- MgZnSi2O6 (R3): SevenNet-0 (machine-learned potential) transverse speed of sound in a polycrystal 4.478 km/s, elastic Debye temperature 709.9 K
- ZrTiInN (P-6m2): PBE lowest optical phonon at the zone centre (negative if imaginary) 62.93 cm⁻¹
- cubic Sr2ZrTiO6 (Fm-3m): PBE volume 13.3 Å³/atom
- hexagonal SnGe3 (P6_3mc), neutral Sn vacancy (V(Sn)), 32 atoms/cell: r2SCAN calculated gap between filled and empty levels 0.000 eV
- 2H beta-GaSe, 2D sheet, layer count 1: HSE06@PBE calculated band gap 2.85 eV; vs observed: GaSe (P63/mmc): band gap = 2.3 eV (film, 3 layers, 77 K, scanning tunnelling spectroscopy)
- trigonal Rb2Hg7 (P-3m1), substitutional Ba impurity at the Rb site (Ba(Rb)), dopant: Ba, 25%: RPBE+D3 density of states within about 0.4 eV of the Fermi level 0.421 states/eV per atom
- orthorhombic Nb2O5 (Pbam): PBEsol (remark: doubtful: it includes the strain energy of another functional's geometry) formation energy -2.65 eV/atom; vs observed: Nb2O5 (phase not stated): formation enthalpy = -454 kcal/mol (298 K)
- CuPt-type Ga2AsSb: LDA (remark: doubtful) density of states within about 0.4 eV of the Fermi level 0.062 states/eV per atom
- CoNiAl2 (P21), (001) surface, 13.7 Å film: r2SCAN density of states within about 0.2 eV of the Fermi level 0.636 states/eV per atom
- L10 PdPt, neutral Pt-on-Pd antisite (Pt(Pd)), 32 atoms/cell: r2SCAN+D3(BJ)-ATM (remark: doubtful) density of states within about 0.4 eV of the Fermi level 1.459 states/eV per atom
- monoclinic La3YO6 (Cm), substitutional N impurity at the O site (N(O)) (site 5 of 6), dopant: N, 8.33%: mBJ net spin moment of the cell 1 μB, largest spin moment on one atom 0.554 μB
- tetragonal GaPO4 (I-4), substitutional Ge impurity at the P site (Ge(P)), sublattice concentration 1/5: PBE net spin moment of the cell 1.001 μB, largest spin moment on one atom 0.173 μB